The (100) face of BAl2As2Sb (Imm2) (5.8 Å thick) was studied in PBEsol (remark: doubtful: the gap is so narrow that the bands may be crossed or inverted), where its theoretical smallest direct gap equals 0.242 eV.
Experiment gives bulk PbSeO3 (P21/m) a band gap of 3.17 eV. Within HSE06@PBE, a sheet of PbSeO3 (P21/m) (3 layers) is found to have a theoretical smallest direct gap of 4.062 eV.
The (001) face of aluminum tantalate (C2/m) (18.5 Å thick) was studied in PBE0@PBE, where its theoretical smallest direct gap equals 6.585 eV.
In the lab, bulk PbS0.5Se0.5 (alloy, Fm-3m) shows a band gap of 0.33 eV (300 K). The (11-20) surface of Pb2SSe (R-3m) (8.5 Å film) was studied in LDA, where its theoretical smallest direct gap equals 1.133 eV.